Computed values

We ran rVV10 on B1 P1 (P63/mmc) and found that its average volume per atom is 16.5 Å3/atom. When B1 P1 (F-43m) is measured, the volume is 11.77 Å³/atom (diffraction).

When Hf2 O8 Si1 Ti1 (I-4m2) (under uniaxial strain of +1.2% in the [110] direction) is calculated with GGA-PBEsol, the average volume per atom is 11.3 Å3/atom.

We ran PET-OMat-S (machine-learned potential) on Zr2Ti2Si3Ge (Pm) (+1.2% biaxial strain in the (100) plane) and found that its average volume per atom is 17.0 Å3/atom.

When Bi1 Ga1 (P4/mmm) is calculated with SCAN (remark: doubtful: it relaxed to a cell whose proportions differ from the given one's by over 8%), the average volume per atom is 25.3 Å3/atom.

We ran DFT-LDA on CdMgSe2 (P3m1) and found that its average volume per atom is 26.8 Å3/atom.

When Ge1 Hf1 O8 Sn2 (Cmm2) is calculated with DFT-LDA, the average volume per atom is 11.2 Å3/atom.

We ran PET-OMat-S (machine-learned potential) on O6 Sn1 Sr1 Ti2 (P4/mmm) (at 4.5 GPa) and found that its average volume per atom is 12.0 Å3/atom.

When Mo1 N3 Ti1 Zr1 (P3m1) is calculated with GGA-PBE, the average volume per atom is 10.6 Å3/atom.

When ordered W0.5Mo0.5S2 (P-6m2) is calculated with DFT-LDA, the average volume per atom is 17.0 Å3/atom.

When Cs1 H2 O4 P1 (P21/m) (+1.5% (001) biaxial strain) is calculated with PET-MAD-S 1.6 (machine-learned potential), the average volume per atom is 14.8 Å3/atom. As measured, unstrained Cs1 H2 O4 P1 (P21/m) has a volume of 14.67 Å³/atom (diffraction).

We ran GGA-PBEsol on La1 Ru3 Si2 (P6/mmm) (initialized in the P63/m phase) and found that its average volume per atom is 16.4 Å3/atom. Experimentally, La1 Ru3 Si2 (P63/m) has a volume of 16.55 Å³/atom (diffraction).

We ran GGA-PBEsol on half-Heusler MgNiBi (at 3 GPa) and found that its average volume per atom is 18.9 Å3/atom.

When Hf2Ti3N5 (R-3m) (-1% uniaxial strain along [0001]) is calculated with GGA-PBE, the average volume per atom is 10.4 Å3/atom.

When C1 Ge1 S1 Sn1 (R3m) (at 16 GPa) is calculated with GGA-PBE, the average volume per atom is 16.6 Å3/atom.

We ran GGA-PBEsol on Al1 As2 La1 O6 (R3) (at 7.5 GPa) and found that its average volume per atom is 12.0 Å3/atom.

We ran PW91 on B33 ZrNi (at 10 GPa) and found that its average volume per atom is 15.8 Å3/atom. When ZrNi (Cmcm) at ambient pressure is measured, the volume is 16.65 Å³/atom (diffraction).

When Br2 Ca1 I1 Rb1 (Pmma) is calculated with GGA-PBE, the average volume per atom is 41.0 Å3/atom.

We ran PET-OMat-S+D3(BJ) (machine-learned potential) on Si2N2O (Cmc21) (+1% uniaxial strain along [001]) and found that its average volume per atom is 12.0 Å3/atom. When unstrained Si2N2O (Cmc21) is measured, the volume is 11.76 Å³/atom (diffraction).

When BaPbZr2O6 (Pmm2) is calculated with GGA-PBEsol, the average volume per atom is 14.6 Å3/atom.

When Al3 Cu2 Ni1 (Fmm2) is calculated with EAM (force field) (remark: doubtful: it relaxed to a cell whose proportions differ from the given one's by over 8%), the average volume per atom is 14.8 Å3/atom.

We ran rigid-ion Morse (force field) on bunsenite (NiO) (+0.8% (110) biaxial strain) (remark: not the ground state) and found that its average volume per atom is 9.3 Å3/atom. Experiment gives unstrained NiO (Fm-3m) a volume of 9.11 Å³/atom (diffraction).

When cubic K2SnBr6 is calculated with GGA-PBE, the average volume per atom is 35.5 Å3/atom.

We ran GGA-PBEsol on orthorhombic CaCl2 (Pnnm) and found that its average volume per atom is 27.3 Å3/atom. As measured, it has a volume of 28.09 Å³/atom (diffraction).

We ran SevenNet-0 (machine-learned potential) on W3Ni2 (P4/mmm) and found that its average volume per atom is 14.0 Å3/atom.